Calculated properties

θ-tantalum(III) nitride (#187) by revTPSS -> V/N 10.8 Å³/atom [measured: volume 10.78 Å³/atom (diffraction)]